First-principles data

BiCdO2Br (space group I4mm) by r2SCAN+rVV10 → net magnetic moment 0.00 μB/atom
TmTe5 (space group Cmcm, No. 63) by r2SCAN+rVV10 → shear modulus 10 GPa, Young's modulus 27 GPa
wolframite-type MnMoO4 by r2SCAN+rVV10 → volume 11.0 Å³/atom; vs experiment: MnMoO4 (C2/m): volume = 14.23 Å³/atom (diffraction)
Li2Sn2S3 (space group C2/m, No. 12) by r2SCAN+rVV10 → volume 21.3 Å³/atom
CaLa4N4 (space group I4/m, No. 87) by PBEsol → bulk modulus 84 GPa
C15 HfW2 (space group Fd-3m, No. 227) by r2SCAN (remark: −1.36 eV on another face) → adsorption energy of NH3 by r2SCAN -1.56 eV
Ca2In (space group Pnma) by r2SCAN → density 3.36 g/cm³, energy above competing phases -2 meV/atom, cohesive energy 2.66 eV/atom, states at Fermi level 0.65 per eV per atom
MnP-type PtSi (011) surface by r2SCAN → adsorption energy of whole H2S in r2SCAN -0.37 eV
Zn2SnGeAs4 (space group I-4, No. 82) by HSE06 with spin-orbit coupling where it matters, averaged at 300 K, over all directions → mean hole mass in HSE06 0.38 mₑ
alpha-PdBi2 (space group C2/m, No. 12) by r2SCAN → bulk modulus 58 GPa
monoclinic GaTe by G₀W₀@r2SCAN → calculated band gap by G0W0 1.93 eV; vs experiment: band gap = 1.8 eV (layered, 0 K)
ReAlGe (space group I4mm) by HSE06 with spin-orbit coupling where it matters, averaged at 300 K, over all directions → mean hole mass in HSE06 0.30 mₑ
Y3BCl3 (310) surface (space group I4132, No. 214) by r2SCAN → work function 2.51 eV
SbS2 (space group C2/m, No. 12), plane: (0 0 1), along: 0 1 0 by rev-vdW-DF2 → ideal shear strength 0.4 GPa, shear strain at the peak stress 9 %
pyrochlore In2Si2O7 by r2SCAN → hole self-trapping energy 0.55 eV, depth of the self-trapped hole's level 1.51 eV, depth of the level of a hole self-trapped on O 1.51 eV
Na2Al2Si3O10 (space group Fdd2, No. 43) by r2SCAN → volume 15.4 Å³/atom; vs experiment: Na2Al2Si3O10 (C2): volume = 12.96 Å³/atom (diffraction)